Computed values

We ran PET-OMat-S (machine-learned potential) on TaTiIr10 (space group No. 47) and found that its mean atomic volume is 15 A^3/atom. When LuZrFeGe2 (space group No. 12) is calculated with TM (remark: doubtful: it includes the strain energy of another functional's geometry), the E_form is -0.7 eV per atom. When Ca2ZrPdO6 (space group No. 225) is calculated with CAM-B3LYP, the calculated bandgap is 6.5 eV. We ran PET-OMAD-S (machine-learned potential) on CsCuBr2I (space group I4/mmm) (remark: doubtful: the cell is unstable against strain in DFT) and found that its second-order elastic constant C11 is 35.87 GPa, its second-order elastic constant C12 is 5.86 GPa, its second-order elastic constant C13 is 2.54 GPa, its second-order elastic constant C33 is 26.38 GPa and its second-order elastic constant C44 is 5.23 GPa. We ran PBEsol on Co4PtAl5 (space group No. 123) and found that its density of states within about 0.2 eV of the Fermi energy is 0.355 states/eV per atom. We ran PBEsol on Nb4Mn4Ni4Al3Ga (space group No. 215) and found that its density of states within about 0.4 eV of the Fermi energy is 0.843 states/eV per atom, its VRH shear modulus G is 58.42 GPa, its E_Hill is 160.2 GPa, its second-order elastic constant C11 is 239.9 GPa, its second-order elastic constant C12 is 190.1 GPa and its second-order elastic constant C44 is 102.1 GPa. When BaIrGeO6 (space group P312) (-1% biaxial strain in the (0001) plane) is calculated with r²SCAN, the magnetization M is 0.3 μB per atom. When C5H8F4N2O (space group C2/c) is calculated with TASK (remark: doubtful), the directionally averaged hole effective mass (harmonic mean) is 8.652 m0. When NbMo4Co (space group No. 216) is calculated with r²SCAN (remark: not the ground state; doubtful), the lowest ω_opt(Γ) (< 0 if imaginary) is -127.0 cm-1. When Sr2MoO5 (space group No. 107) (on the lattice of Ba2MoO5) is calculated with AM05 (remark: doubtful), the directionally averaged hole effective mass (harmonic mean) is 3.229 m0. When CoVAl (space group No. 107) is calculated with r²SCAN, the E_form is -0.3 eV per atom. When MnCoNbSi2 (space group No. 119) (on the lattice of MnCoZrSi2) is calculated with PBEsol, the mean NN distance is 2.389 angstrom and the ⟨dNN⟩ (Nb site, 16-fold coordination) is 2.977 angstrom. We ran PET-MAD-S 1.6 (machine-learned potential) on InB4P2As3 (space group Imm2) and found that its lowest ω_opt(Γ) (< 0 if imaginary) is 78.30 cm-1. We ran HSE06 on VTi2Si3C6 (space group No. 156) (-2% uniaxial strain along [11-20]) and found that its density of states within about 0.4 eV of the Fermi energy is 0.178 states/eV per atom. When CoPt3Ni2V3 (space group Imm2) is calculated with MACE-MPA-0 (machine-learned potential) (remark: without LO-TO splitting), the highest Γ-point phonon frequency is 218 cm-1. We ran HSE06+D3(BJ) on C5H4Br2OS2 (space group C2/c) (at 3 GPa) and found that its mean atomic volume is 13 A^3/atom. As measured, C5H4Br2OS2 (C2/c) at ambient pressure has a volume of 15.00 Å³/atom (100 K, diffraction).